Simulation summary

When orthorhombic Sr₂CdO₃ (Imm2, #44) (under biaxial strain of +2.4% in the (001) plane, other dimensions fixed) is calculated with PBEsol, the mean biaxial stress (tension positive) is 4.673 GPa.
When scheelite-type HfGeO₄ ((001) biaxial strain, ε = +1.2%) is calculated with LMBJ, the calculated energy gap is 6.25 eV.
When epsilon-InSe (P-6m2) (-3% uniaxial strain along [0001]) is calculated with r2SCAN+D3(BJ), the minimum optical phonon frequency ω_min at the Γ point (imaginary modes negative) is 22.89 cm^-1.
When orthorhombic Al₂Ga₂SbAs₃ (Pmm2, #25) is calculated with r²SCAN, the calculated energy gap is 0.85 eV.
When Ba4SeTe3 (Pmmm) is calculated with r²SCAN, the atomic volume is 42.2 Å^3/atom.
We ran r²SCAN on orthorhombic Ag₂SnSeTe₂ (Cmc2₁, #36) and found that its minimum optical phonon frequency ω_min at the Γ point (imaginary modes negative) is 21.82 cm^-1, its directionally averaged lattice thermal conductivity κL at 300 K is 0.775 W m-1 K-1 and its κl,avg (300 K, no isotope scattering) is 0.778 W m-1 K-1.
When monoclinic In₃GaP₂Sb₂ (C2/m, #12) is calculated with r2SCAN+SOC, the atomic volume is 23.4 Å^3/atom.
When BaAg2SiSe4 (I-42m) is calculated with r²SCAN, the a is 7.095 Å, the c is 8.358 Å, the mass per unit volume is 5.503 g/cm³ and the average nearest-neighbour interatomic distance is 2.524 Å. In the lab, BaAg2SiSe4 (I-42m) shows a = 7.066, c = 8.233 Å (tetragonal) and a density of 5.631 g/cm³ (tetragonal, calculated from X-ray cell).
When orthorhombic In₂SeBr₂Cl₂ (Fmmm, #69) is calculated with SCAN+rVV10, the formation energy per atom is -0.65 eV atom⁻¹.
We ran PET-OMAD-S (machine-learned potential) on Cs4AuBr3 (Cmmm) and found that its Voigt–Reuss–Hill shear modulus is 5.61 GPa, its VRH Young's modulus is 14.50 GPa, its isotropic Poisson ratio (VRH) is 0.293, its longitudinal acoustic velocity (polycrystalline average) is 2.095 km s⁻¹, its isotropic aggregate VS is 1.134 km s⁻¹ and its θD from elastic constants is 105.1 K.
We ran SCAN+rVV10 on FrFeF6 (R-3) (on the lattice of FrOsF6) and found that its magnetization M is 0.38 μB/atom.
We ran LDA on tetragonal GeS₂ (P4₂/nmc, #137) and found that its atomic volume is 20.9 Å^3/atom. Experimentally, GeS2 (I-42d) has a volume of 22.88 Å³/atom (diffraction).
We ran PBEsol on monoclinic Ag₂ZnSiSe₂S₂ (C2, #5) and found that its atomic volume is 21.7 Å^3/atom.
We ran HSE06 on cubic Mn₂IrIn (F4̄3m, #216) (remark: not the ground state) and found that its bulk modulus B is 130 GPa.
We ran HSE06 on tetragonal Zn₈SeTe₇ (P4̄m2, #115) and found that its calculated energy gap is 2.13 eV.
We ran PBEsol on tetragonal CoMn₂Ni (P4/mmm, #123) (cell parameters taken from CoPt₂Ni) and found that its average nearest-neighbour interatomic distance is 2.612 Å and its avg. NN distance at the Mn site (12 neighbors) is 2.635 Å.